Computed values

| Crystal | Symmetry | System | Method | E_vac − E_F [eV] | experiment |
|---|---|---|---|---|---|
| Mo3Mn | P4/mmm | (112) surface | r2SCAN | 3.9 | - |
| Mn2GaGe | P4/mmm | (103) surface | r2SCAN | 4.4 | - |
| RbCdInBi2 | P2/m | (101) surface | r2SCAN+rVV10 | 3.3 | - |
| (001) tetragonal CaFeIrSi₂ surface | I4̄m2, tetragonal | - | r2SCAN | 2.1 | - |
| (112̄4) hexagonal WCo₃ surface | P6̄m2, hexagonal | - | r2SCAN | 4.5 | - |
| V6RuTl | Pm-3 | (201) surface | r2SCAN | 4.2 | - |
| (102) tetragonal CdZr₂O₂ surface | I4/mmm, tetragonal | - | r2SCAN | 3.9 | - |
| (100) tetragonal VCoRuSi surface | P4/nmm, tetragonal | - | r2SCAN | 4.6 | - |
| (0001) hexagonal ScNi₃H surface | P6₃/mmc, hexagonal | without spin polarization | r2SCAN | 4.2 | - |
| (112) orthorhombic Mn₃FeIr₂ surface | Imma, orthorhombic | - | r2SCAN | 4.3 | - |
| (0001) rhombohedral NiTe₂ surface | R3̄m, rhombohedral | without spin polarization | r2SCAN+rVV10 | 4.6 | NiTe2 (P-3m1): work function 4.5 eV (single crystal, (0001) face, 300 K, low-energy cutoff in two-photon photoemission) |
| (100) cubic Rh₂P surface | Fm3̄m, cubic | - | PBEsol | 5.0 | - |
| (112̄) monoclinic HfNb₅C₄ surface | C2/m, monoclinic | - | r2SCAN | 3.8 | - |
| (110) tetragonal TiMoCo₂Si₂ surface | I4̄2d, tetragonal | without spin polarization | r2SCAN+rVV10 | 4.5 | - |
| (112̄2) trigonal Os₂TaAl surface | P3̄m1, trigonal | - | r2SCAN | 4.5 | - |
| (131) monoclinic VCo₃Pd₂ surface | C2/m, monoclinic | - | PBEsol | 4.9 | - |
| (001) monoclinic Fe₄Co₃Ni surface | P2/m, monoclinic | - | r2SCAN | 4.8 | - |
| (100) tetragonal ScCoPdSn surface | P4/nmm, tetragonal | - | r2SCAN | 4.0 | - |
| FeNbTe2 | Pmna | (010) surface | r2SCAN+rVV10 | 4.5 | - |
| (210) orthorhombic TiCuSi surface | Pnma, orthorhombic | - | r2SCAN | 4.6 | - |
| (100) tetragonal Ti₄N₅ surface | I4/m, tetragonal | - | r2SCAN | 4.3 | - |
| (010) orthorhombic Zr₃O surface | Imma, orthorhombic | - | r2SCAN | 3.7 | - |
| Li2VMo3N6 | P63/mcm | (11-22) surface | r2SCAN | 4.4 | - |
| Sc2BiTe | P63/mmc | (10-10) surface | r2SCAN | 3.9 | - |
| MnIrGa | P63/mmc | (0001) surface | r2SCAN | 4.0 | - |
| (102) tetragonal NiPd₂ surface | I4/mmm, tetragonal | - | r2SCAN | 4.7 | - |
| SrFe5P3 | Cmcm | (001) surface | r2SCAN | 3.4 | - |
| (114) tetragonal Fe₅Ga₂Al surface | I4/mmm, tetragonal | - | r2SCAN | 4.6 | - |
| Co5Ni2 | C2/m | (31-1) surface | r2SCAN | 5.0 | - |
| (010) monoclinic Ni₂Pd₁₆B₃ surface | C2/m, monoclinic | - | r2SCAN | 4.5 | - |
| (712̄) monoclinic InSn₃Sb surface | C2/m, monoclinic | - | r2SCAN+rVV10 | 4.4 | - |
| (110) orthorhombic Nb₆BiSb surface | Fmmm, orthorhombic | - | r2SCAN | 4.1 | - |